RbY(TeO3)2 (Pnma): calculated and measured properties

Volume
- calculated, MS2: 18.18 Å³/atom
- calculated, HSE06 hybrid DFT: 18.95 Å³/atom
- calculated, DFT (PBEsol): 17.77 Å³/atom
- calculated, DFT (PBE): 19.46 Å³/atom
- calculated, HSE06+D3: 17.08 Å³/atom
- calculated, DFT-LDA: 16.3 Å³/atom
- calculated, rVV10: 18.01 Å³/atom
- calculated, BEEF-vdW: 19.82 Å³/atom
- calculated, B3LYP: 19.85 Å³/atom
- calculated, r2SCANh: 18.1 Å³/atom
- calculated, r2SCAN meta-GGA: 18.18 Å³/atom
- calculated, PBE0: 18.89 Å³/atom
- calculated, vdW-DF-cx: 17.33 Å³/atom
- calculated, LAK: 18.55 Å³/atom
- experiment: 17.90 Å³/atom (298 K, diffraction)